First-principles data

DFT-r2SCAN gives a neutral missing barium atom (14-fold site) in Ba₃Au (No. 63) (supercell size: 24 atoms) an average displacement of first-nearest-neighbor atoms away from the defect site of 0.152 angstrom and a largest host-atom relaxation distance of 0.155 angstrom.
DFT-PBEsol gives a SrTe(10-10) slab (No. 194) (d_slab = 11.9 Å) a calculated E_g of 1.7 eV. Measurements on bulk SrTe (Fm-3m) find a smallest direct gap of 3.6 eV (optical spectroscopy).
HSE03+SOC gives a Sc₂GeTe₄(0 0 1) slab (No. 2) (d_slab = 19.2 Å) (remark: doubtful: it includes the strain energy of another functional's geometry) a surface energy σ of 0.9 J/m^2.
MS0 gives a neutral molybdenum-on-nickel antisite defect in MoPtNi₄ (No. 216) (24-atom cell, chemical potentials of the pure elements) (remark: doubtful: it includes the strain energy of another functional's geometry) an E_form of 0.6 eV.
r2SCAN+rVV10 predicts that a LaRuNiGa₂(1 0 0) slab (No. 129) (d_slab = 8.7 Å) has a work function Φ of 3.9 eV.
MACE-MPA-0 (machine-learned potential) predicts that a neutral interstitial hydrogen atom in CrCo₃ (No. 194) (Co-rich environment, 24 atoms per supercell) has an E_form of -0.1 eV.
DFT-HSE06 gives a neutral boron-on-carbon antisite defect in NpB₂C (No. 166) (supercell size: 24 atoms) a density of states within about 0.4 eV of the Fermi energy of 0.214 states/eV per atom, a spin polarization around the Fermi energy of 26.10 %, a total magnetization of the cell of 19.52 μ_B and a maximum local spin moment of 3.079 μ_B.
MACE-MPA-0 (machine-learned potential) predicts that a neutral gallium-on-iron antisite defect (site 2 of 2) in MnFe₆Ga (No. 187) (24-atom cell, chemical potentials of the pure elements) has an E_form of -0.3 eV.
DFT (LDA) gives cobalt substituting for copper in PtCuTe₄ (No. 10) (1/8 substitution) (remark: doubtful: it includes the strain energy of another functional's geometry) a substitutional energy of -0.8 eV.
PET-MAD-S 1.6 (machine-learned potential) predicts that Au₆Ag₅In (No. 71) has a formation energy per atom of -0.1 eV atom⁻¹.
DFT-PBEsol gives a thin (110)-oriented layer of CaLaCuGa (approx. thickness 10 Å, Mg instead of the outermost Ca) a mean nearest-neighbor separation of 2.833 angstrom, an out-of-plane distance between the outermost atoms of 7.620 angstrom and a shortest interatomic distance between a substituted site and the remainder of the film of 2.715 angstrom.
DFT-r2SCAN predicts that Ir3Zn (P-6m2) has a density of states within about 0.4 eV of the Fermi energy of 0.926 states/eV per atom.
AM05+U gives MgNiO₂ (No. 187) (remark: doubtful: the run may have ended in a false, metastable or unconverged electronic or spin state) a density of states within about 0.4 eV of the Fermi energy of 0.295 states/eV per atom and a spin polarization around the Fermi energy of -83.71 %.
DFT-PBEsol gives lanthanum substituting for strontium (site 3 of 3) in Sr₇Bi₃O₂ (No. 139) (1/14 substitution) a density of states within about 0.4 eV of the Fermi energy of 0.508 states/eV per atom.
PBEsol+SOC predicts that a LuMn₂Ge₂(1 0 0) slab (No. 139) (d_slab = 3.8 Å) has a calculated E_g of 0.0 eV.
DFT (LDA) predicts that SrMg2Ir2 (I4/mmm) (remark: doubtful: it includes the strain energy of another functional's geometry) has a formation energy per atom of -0.2 eV atom⁻¹.
DFT-PBEsol gives a Ga₃Bi(10-10) slab (No. 194) (d_slab = 17.1 Å) (remark: doubtful) a density of states within about 0.2 eV of the Fermi energy of 0.366 states/eV per atom.
DFT-PBEsol gives MgY₂S₄ (No. 36) a unit-cell edge length a of 3.749 angstrom, a b of 12.35 angstrom and a lattice constant c of 12.71 angstrom.
DFT-PBEsol gives a thin (111)-oriented layer of TiAl₃ (approx. thickness 11 Å, Pt instead of the outermost Al) a density of states within about 0.2 eV of the Fermi energy of 0.677 states/eV per atom.
WC predicts that a LiYS₂(1 1 0) slab (No. 141) (d_slab = 9.5 Å) (remark: doubtful: it includes the strain energy of another functional's geometry) has a surface energy σ of 1.1 J/m^2.
PET-MAD-S 1.6 (machine-learned potential) predicts that Ba₂Ag₄Sn₃Ge (No. 38) has a Voigt–Reuss–Hill shear modulus of 23.41 GPa, a VRH Young's modulus of 60.92 GPa, a max. Γ phonon freq. (computed cell) of 192.1 1/cm, a mixing energy relative to BaAg₂Sn₂ and BaAg₂Ge₂ in the I4/mmm structure of 0.761 meV per atom, a Voigt-Reuss-Hill Poisson ratio ν_VRH of 0.301 and a longitudinal wave velocity of the polycrystalline aggregate of 3.374 km/s.
MS0 gives Ge₂Si₃ (No. 74) a calculated widest band gap in the vicinity of the Fermi level of 0.964 eV and a calculated energy of the lowest unoccupied state relative to the highest occupied state of 0.964 eV.
HISS predicts that Ca₃InN₃ (No. 63) has a calculated E_g^dir of 1.443 eV.
WC predicts that scheelite LiLuF₄ has a formation energy per atom of -3.8 eV atom⁻¹.